Calculated properties

V₃Ag₂ in I4/mmm, in the Ti₃Ag₂ lattice / r²SCAN / second-order elastic constant C33: 62.61 GPa / second-order elastic constant C44: 34.15 GPa / Poisson's ratio (Voigt–Reuss–Hill average): 0.267 / longitudinal sound velocity vl (polycrystalline): 3.676 km s⁻¹ / speed of sound (shear waves, polycrystal): 2.071 km s⁻¹ / Debye temperature from elastic constants: 267.1 K
AgNCO in R3m / GW (G0W0@r²SCAN) / calculated band gap: 4.11 eV
ZnSe in R3m, +1.5% biaxial strain in the (0001) plane / MS2 / calculated band gap: 1.50 eV [measured: unstrained ZnSe (cubic, F-43m): band gap 2.6 eV]
CrIn in Fd-3m / PBEsol+DMFT / largest local d moment surviving at long times in the paramagnet: 4.416 μB / largest instantaneous d-shell magnetic moment: 4.491 μB
chalcopyrite copper aluminum ditelluride, uniaxial [001] strain of -1.5% / GLLB-SC / calculated Eg (direct): 2.413 eV [measured: unstrained CuAlTe2 (I-42d): band gap 2.18 eV (single crystal, 80 K, absorption edge from transmission and reflection)]
BiIrF₆ in R-3 / r²SCAN / direction-averaged hole mass mh (harmonic mean): 2.644 m_e
Hf₅C₄As in Immm / BLYP / calculated band gap: 0.00 eV
LaHfP₂ in R-3m / AM05 / second-order elastic constant C13: 84.59 GPa / second-order elastic constant C33: 180.8 GPa / second-order elastic constant C44: 96.54 GPa / Poisson's ratio (Voigt–Reuss–Hill average): 0.252 / longitudinal sound velocity vl (polycrystalline): 5.184 km s⁻¹ / speed of sound (shear waves, polycrystal): 2.986 km s⁻¹